Calculated properties

According to HISS, ordered CaGe0.5Si0.5 (Amm2, orthorhombic) has a D(E) averaged from about 0.2 eV below to about 0.2 eV above EF of 0.284 states/eV per atom and a mean Fermi velocity ⟨vF⟩ of 4.012 10⁵ m/s.
At the DD-r2SCANH level, CrF6Sb (R-3, rhombohedral) (+1.5% shear, axes [1-100] and [0001]) shows a magnetic moment of 0.4 Bohr magnetons per atom.
At the SevenNet-0 (machine-learned potential) level, Ti4Zn3 (P6/mmm, hexagonal) shows a lowest zone-centre optic mode frequency (negative when imaginary) of 106.5 1/cm.
When unstrained InN (P63mc) is measured, the volume is 15.39 Å³/atom (diffraction). At the PBEsol+D3 level, wurtzite InN (+1.5% axial strain in the [1-100] direction) shows an average volume per atom of 16 A^3/atom.